Crystal, Space group, Case, Functional, Remark, Result, measured
Cu2ZnSnSe4, I-42m, at 4 GPa, PBE0, -, computed minimum direct band gap 1.407 eV, Cu2ZnSnSe4 (I-4) at ambient pressure: band gap 1.0 eV (direct)
InLiO, P4/mmm, -, MACE-MPA-0 (machine-learned potential), -, Hill shear modulus 31.24 GPa; modulus of elasticity (Hill average) 81.83 GPa; Γ-point frequency of the computational cell's topmost phonon branch 362.3 cm^-1, -
CrMoNi6, Pmm2, -, DFT-PBE, -, cell length a 4.162 Å; b-axis lattice constant 5.026 Å; unit-cell edge length c 4.405 Å; crystallographic density Dx 9.011 g/cm^3; mean distance to the closest neighbouring atom 2.493 Å, -
PbAl2TiO6, P-3m1, -, DFT (LDA), doubtful: it includes the strain energy of another functional's geometry, ΔHf -2.68 eV atom⁻¹, -
Ta3Nb2Ru5, P4/mmm, -, PET-MAD-S 1.6 (machine-learned potential), doubtful: it relaxed to a cell whose proportions differ from the given one's by over 8%, Hill shear modulus 35.08 GPa; modulus of elasticity (Hill average) 99.49 GPa; C11 233.2 GPa; C12 198.6 GPa; C13 193.5 GPa; C33 203.8 GPa, -
LaRu3Pb2 intermetallic, "P6/mmm, hexagonal", -, SevenNet-l3i5 (machine-learned potential), -, lowest ω_opt(Γ) (< 0 if imaginary) -113.2 cm^-1, -
tantalum niobium nitride (Ta2NbN3), "P-6, hexagonal", +2% biaxial strain in the (10-10) plane, DFT-PBE, -, volume 11.8 Å^3/atom, -
Mn2PbSn2, Cmce, -, DFT-PBE, -, ΔHf 0.19 eV atom⁻¹, -
Cu2In2Se3S, "C2, monoclinic", +0.8% uniaxial strain along [010], DFT-PBE, -, volume 24.4 Å^3/atom, -
zinc-blende ZnSe, F-43m, -, DFT-PBEsol, doubtful, average high-frequency dielectric constant 7.529; long-wavelength index of refraction (isotropic average) 2.744, "electronic permittivity 6.2, refractive index 2.44 (at 2300 nm)"
niobium phosphide (NbP), "P-6m2, hexagonal", -, DFT-PBE, -, volume 16.0 Å^3/atom, -
cadmium zinc oxide (CdZn3O4), "Pm, monoclinic", +1.5% biaxial strain in the (001) plane, DFT-HSE06, -, computed energy gap 1.82 eV, "CdZn3O4 (alloy, P63mc): band gap 2.46 eV (film, near-band-edge luminescence)"
Te2MoO9, "P-3m1, trigonal", at 15 GPa, HSE06@PBE, -, computed minimum direct band gap 3.037 eV, -
InGa5PAs5, "Cm, monoclinic", "+3% biaxial strain in the (010) plane, other dimensions held", GFN1-xTB (tight binding), -, total energy per atom referenced to zero strain 18.32 meV/atom; avg. in-plane stress (+ = tension) 3.820 GPa, -
tantalum vanadium oxide (TaVO5), "I4mm, tetragonal", -, DFT (LDA), doubtful: the gap is so narrow that the bands may be crossed or inverted, computed energy gap 0.08 eV, -
GeY3SbS7, "P3m1, trigonal", on the lattice of GeBi3SbS7, rVV10, -, computed energy gap 1.11 eV, -
hafnium tungsten carbide (HfWC), "P3m1, trigonal", -, WC, -, computed energy gap 0.00 eV, -
Cd2Bi, P6/mmm, on the lattice of In2Bi, DFT-PBEsol, doubtful, "near-Fermi-level density of states (DOS, window half-width ≈ 0.2 eV) 0.553 states/eV per atom", -
zirconium tetrachloride (ZrCl4), "P2/c, monoclinic", at 1.5 GPa, GLLB-SC, doubtful, reciprocal of the direction-averaged inverse hole effective mass 1.579 m_0, -
hexagonal gallium phosphide, -, -, DFT-PBEsol, -, volume 20.1 Å^3/atom, GaP (F-43m): volume 20.24 Å³/atom (diffraction)
Zn4SSe2Te, Ama2, -, Stillinger-Weber (force field), -, B0 75 GPa, -
AuAg, Pm, +0.75% shear strain between [010] and [001], DFT-PBE, -, "near-Fermi-level density of states (DOS, window half-width ≈ 0.2 eV) 0.256 states/eV per atom", -
CsPbIClBr, "Pmmm, orthorhombic", +1.5% shear strain between [010] and [100], HSE06@PBE, -, computed minimum direct band gap 1.905 eV, -
Mo2SSe3, -, two-dimensional (2D) nanosheet, HSE03, -, computed minimum direct band gap 1.786 eV, -